DFT results

1T-titanium diselenide (P-3m1) by optB88-vdW => E_f -1.19 eV/atom
AgCuNiSn (Pm), indium substituting for silver (next to 2 Ag, 2 Cu, 4 Ni and 4 Sn), doped with 25% indium by DFT (PBEsol) => density of states N(E) averaged over approximately EF ± 0.4 eV 0.412 states/eV per atom
TiW2B6 (R-3m), neutral W-on-Ti antisite, 36-atom cell, from the pure elements by DFT (r2SCAN) => ΔEf 3.68 eV
L12 Pd3Au (1 1 1) surface, 4.5 Å thick film by DFT (PBE) (remark: doubtful: it includes the strain energy of another functional's geometry) => surface formation energy 1.14 J/m2
Cd2TeSe (P-4m2) by BLYP+D3(BJ)+SOC => formation energy referenced to the F-43m phases of CdTe and CdSe 11.52 meV per atom
nickel (0 0 1) surface, 21.1 Å thick film by DFT (LDA) => spin polarization near the Fermi level -81.86 %, largest local magnetic moment (spin contribution) 0.703 μ_B
GaAl5AsP5 (Pmm2), neutral antisite phosphorus on the aluminum sublattice (next to 4 P), 24-site supercell by DFT (PBE) => computed largest eigenvalue gap in the neighborhood of the Fermi level 0.493 eV, computed HOMO-LUMO gap 0.000 eV
FeMoPSb (Pm) by DFT (r2SCAN) (remark: doubtful: it includes the strain energy of another functional's geometry) => E_f -0.07 eV/atom
In2Sn2O6IBr (Fmmm) by DFT (PBE) => formation energy referenced to the Pmmm phases of InSnO3Br and InSnO3I 5.658 meV per atom
AlCu (11-20) surface (P-6m2), 11.0 Å thick film by DFT (PBEsol) => average nearest-neighbor distance 2.484 angstrom, slab thickness between the outermost nuclei 9.713 angstrom, minimum interatomic distance 2.429 angstrom
CaCuP (11-20) surface (P63/mmc), 8.0 Å thick film by DFT (PBEsol) => computed electronic band gap 0.77 eV [measured: CaCuP (hexagonal, planar Cu-P sheets, P63/mmc): optical gap 2.5 eV (film, optical transmission and reflection)]
GdTl3 (1 1 1) surface (Pm-3m), 5.5 Å thick film by DFT (PBE) (remark: doubtful) => density of states N(E) averaged over approximately EF ± 0.2 eV 1.164 states/eV per atom, spin polarization near the Fermi level -32.11 %
Pt3S2Se4 (P-3m1), indium substituting for platinum (next to 6 Se), substituted fraction x = 1/12 by DFT (PBE) => density of states N(E) averaged over approximately EF ± 0.4 eV 0.194 states/eV per atom
TiMoTe4 (P-6m2), neutral fluorine interstitial, biaxially strained by +1.5% in the (0001) plane, supercell of 24 atoms, pure-element chemical potentials by DFT (LDA) => ΔEf -3.17 eV
ScIn4GaN6 (C2/m), neutral nitrogen vacancy defect (next to 1 Ga, 3 In and 2 Sc), vs. pure elements, 24 atoms/cell by MACE-MPA-0 (machine-learned potential) => ΔEf 1.78 eV
YAlN2 (R3m) by DFT (LDA) => computed direct band gap 2.430 eV
SnGeO4 (0 0 1) surface (P21/c), 10.2 Å thick film by DFT (PBE) (remark: doubtful: this method may have relaxed the cell to another structure than the given one) => conduction band minimum below the vacuum level 6.37 eV
sulfur (P3221), antimony substitutional, substituted fraction x = 1/27 by DFT (r2SCAN) (remark: doubtful) => computed largest eigenvalue gap in the neighborhood of the Fermi level 1.187 eV [measured: undoped S (Fddd): band gap 2.65 eV (direct)]
MgZnO2, (110) slab, parent-cubic {100} orientation, thickness of about 8 Å, with replacement of the outermost zinc by tin by DFT (PBEsol) => ionization potential 4.61 eV
CdZnNbVO7 (P1), aluminum substituting for cadmium, substituted fraction x = 1/4 by DFT (PBE) => total spin magnetic moment of the cell 1 μ_B
HfSSe (R3m), sheet, 1 layer by DFT (PBEsol) (remark: doubtful: it includes the strain energy of another functional's geometry) => E_f -1.30 eV/atom
WMoSe2Te2 (P-6m2) by PBE0@PBE => computed largest eigenvalue gap in the neighborhood of the Fermi level 1.900 eV, computed HOMO-LUMO gap 1.900 eV
Fe3Co2Al (1 1 0) surface (P4/mmm), 5.9 Å thick film by DFT (PBEsol) => net spin moment 1.79 μB/atom
MgZn4SSe4 (R3m), neutral selenium vacancy defect (site 3 of 4), 30-site supercell by HSE06@PBE => computed largest eigenvalue gap in the neighborhood of the Fermi level 2.393 eV, computed HOMO-LUMO gap 2.393 eV